Calculated properties

With DFT (r2SCAN), we obtain for the (10-11) surface of rhombohedral Nb3W2Mo2 (R-3m, rhombohedral) (3.8 Å thick film) a computed Eg of 0.00 eV.
Calculations on the (110) surface of monoclinic Sb3Te2Se2 (C2/m, monoclinic) (12.2 Å thick film) with DFT (PBEsol) yield an electron work function of 4.36 eV.
Calculations on Sb on the Zr site (SbZr) in scheelite-type ZrSiO4 (site fraction 1/4) with sX-LDA yield a computed widest band gap in the vicinity of the Fermi level of 2.440 eV, a computed energy gap between occupied and unoccupied states of 0.333 eV, a net spin magnetic moment per cell of 0.997 μB and a largest local magnetic moment (spin contribution) of 0.389 μB. In the lab, undoped ZrSiO4 (I41/amd) shows a band gap of 7.1 eV (estimate from synchrotron-excited luminescence spectra).
Calculations on the (11-20) surface of Ba2Pt6SiAs (R-3m) (10.0 Å film) with DFT (r2SCAN) yield a density of states within about 0.2 eV of the Fermi energy of 0.364 states/eV per atom.
Calculations on cubic ScAuZnAl (F-43m, cubic) with PET-MAD-S 1.6 (machine-learned potential) yield an E_f of -0.55 eV atom⁻¹.
Calculations on tetragonal V8Ir (I4/mmm, tetragonal) with DFT (PBEsol) yield a density of states within about 0.2 eV of the Fermi energy of 1.084 states/eV per atom.
With DFT-LDA, we obtain for Mg substituting for V in VIr3 (Pm-3m) (12.5% Mg) a density of states within about 0.4 eV of the Fermi energy of 0.653 states/eV per atom.
Calculations on the (100) surface of tetragonal RbKMgH4 (I4mm, tetragonal) (10.1 Å thick film) with PET-MAD-S 1.6 (machine-learned potential) yield an E_surf of 0.41 J m⁻².
Calculations on cubic La3Sb (Pm-3m, cubic) with N12 yield a density of states within about 0.4 eV of the Fermi energy of 1.461 states/eV per atom.
With HISS+SOC, we obtain for a 2D form of monoclinic CuSe2Cl (P21/c, monoclinic) (5L) a computed Eg of 1.91 eV. In experiments on bulk CuSe2Cl (P21/c), the optical gap is 1.6 eV (single crystal, 298 K, spectral reflectance).
With r²SCAN+rVV10, we obtain for Ge on the C site (GeC) in rhombohedral RbCrC2O6 (R-3, rhombohedral) (site fraction 1/8) a net spin magnetic moment per cell of 12 μB and a largest local magnetic moment (spin contribution) of 2.613 μB.
Calculations on Ti3Ge (Cmcm) with DFT (r2SCAN) yield a density of states within about 0.2 eV of the Fermi energy of 0.748 states/eV per atom.
With DFT (PBEsol), we obtain for Nb on the Hf site (NbHf) in orthorhombic HfZr3N2 (Cmmm, orthorhombic) (site fraction 1/4) a density of states within about 0.4 eV of the Fermi energy of 0.485 states/eV per atom.
Calculations on Sn on the S site (SnS) in 2H-TaS2 (6.25% Sn doping) with rVV10 (remark: doubtful: the average over energy may be far from the value at the Fermi level itself, and can even change the other way) yield a density of states within about 0.4 eV of the Fermi energy of 0.571 states/eV per atom.
With hybrid DFT (HSE06), we obtain for Cd2Ta2O7 (Fd-3m) an average volume per atom of 12.8 Å³/atom. In the lab, it shows a volume of 12.71 Å³/atom (diffraction).
With r²SCAN+rVV10, we obtain for Pt on the Si site (PtSi) in rutile-type SiO2 (site fraction 1/16) an energy of substitution of 7.96 eV.
With DFT (PBEsol), we obtain for Cu on the Mg site (CuMg) in wolframite-type MgWO4 (25% Cu doping) (remark: doubtful) a computed widest band gap in the vicinity of the Fermi level of 1.894 eV. Experimentally, undoped MgWO4 (wolframite, monoclinic, P2/c) has a band gap of 4.06 eV.
Calculations on trigonal LaCoPoO6 (P312, trigonal) with HISS yield a computed Eg of 3.18 eV.
Calculations on a sheet of CdSn2I6 (C2/m) (2 layers) with HSE06+D3 yield an energy of cleavage of 0.12 J m⁻².
Calculations on Cl on the Se site (ClSe) (site 3 of 3) in trigonal Li2Ta2Se3S (P3m1, trigonal) (site fraction 1/12) with r²SCAN+D3(BJ) yield an energy of substitution of 1.34 eV.
Calculations on Zn on the Ni site (ZnNi) in tetragonal Co2NiAg (P4/mmm, tetragonal) (site fraction 1/8) with DFT (r2SCAN) yield an energy of substitution of -0.38 eV.
Calculations on trigonal PtCu2 (P-3m1, trigonal) with PET-MAD-S 1.6 (machine-learned potential) yield an E_f of -0.10 eV atom⁻¹.
Calculations on a neutral Se vacancy defect (VSe) (next to 4 Pb and 2 Sn) in orthorhombic Pb3SnSe3Te (Amm2, orthorhombic) (32 atoms per supercell, pure elements as reference) with hybrid DFT (HSE06) (remark: doubtful: it includes the strain energy of another functional's geometry) yield a defect formation energy of 2.39 eV.
With WC, we obtain for Sn2PbP2Se6 (P-3) an E_f of -0.21 eV atom⁻¹.